| crystal | symmetry | expt. | theory | remark | V/N [Å³ per atom] |
|---|---|---|---|---|---|
| M'-yttrium tantalate | - | volume = 12.22 Å³/atom (diffraction) | SevenNet-0 (machine-learned potential) | - | 13 |
| Mg2Zn3S4O | No. 5 | - | r2SCAN+D3(BJ)-ATM | - | 18 |
| SrCaBi2O6 | No. 146 | - | MACE-MPA-0 (machine-learned potential) | doubtful: this method may have relaxed the cell to another structure than the given one | 16 |
| pyrochlore Lu2Zr2O7 | - | - | GGA-PBEsol | - | 13 |
| Ba2Pd4As2BiSb | No. 63 | - | GGA-PBEsol | doubtful: it relaxed to a cell whose proportions differ from the given one's by over 8% | 23 |
| Ti2Ru3BiAs | Cm | - | HSE | - | 16 |
| Mn2FeSn | No. 63 | - | GGA-PBEsol | - | 13 |
| Pd4Te | No. 114 | - | r²SCAN | - | 17 |
| TiNb3Al6Pt6 | No. 25 | - | r²SCAN | - | 16 |
| In2BiSbS4 | No. 10 | - | r²SCAN | - | 25 |
| In3BiSe | No. 11 | - | PET-MAD-S 1.6 (machine-learned potential) | - | 31 |
| CoNiAgAl3 | I4/mmm | - | AM05 | - | 13 |